DFT results

Q: What does LDA (VWN) give for ZnSiN2 in P3m1 (at 1.5 GPa)?
A: The theoretical band gap is 0.89 eV.

Task: estimate the DFT-HSE06 result for cubic lithium sulphide.
Answer: theoretical band gap 4.35 eV

Q: What does DFT-r2SCAN give for Mg2GeO4 in Fd-3m (+1.5% biaxial strain in the (001) plane)?
A: The theoretical band gap is 3.90 eV.
In experiments on Mg2GeO4 (spinel, Fd-3m), the optical gap is 5.1 eV (film, spectroscopic ellipsometry).

Q: What does PBE+D3 give for cubic lithium bismuthide?
A: The theoretical band gap is 0.33 eV.
In the lab, it shows a band gap of 0.7 eV (thermal gap).

Q: What does DFT-PBE give for L12 Au3Ag in Pm-3m?
A: The theoretical band gap is 0.00 eV.

Task: estimate the DFT-r2SCAN result for TiRhAl2 in P-6m2 (on the lattice of TiAgAl2).
Answer: theoretical band gap 0.00 eV

Task: estimate the DFT-PBE result for Cl2LiNa in P4/mmm.
Answer: theoretical band gap 5.40 eV

Task: estimate the DFT-PBE result for rock-salt titanium monocarbide (+1.6% biaxial strain in the (001) plane).
Answer: theoretical band gap 0.00 eV

Q: What does r2SCAN+rVV10 give for alpha-calcium?
A: The theoretical band gap is 0.00 eV.
Measurements on it find a band gap of 0 eV (a metal, no gap).

Q: What does DFT (LDA) give for ceria (cerium(IV) oxide) in Fm-3m (at 4 GPa)?
A: The theoretical band gap is 2.02 eV.
Experimentally, CeO2 (fluorite, Fm-3m) at ambient pressure has a band gap of 3.2 eV (single crystal, UV-visible absorption).

Q: What does r2SCANh give for HgI4Na2 in P-42m?
A: The theoretical band gap is 2.92 eV.

Q: What does DFT-PBE give for 2H-silicon carbide (+1% biaxial strain in the (10-10) plane)?
A: The theoretical band gap is 2.23 eV.
As measured, unstrained SiC (2H, P63mc) has a band gap of 3.3 eV (indirect).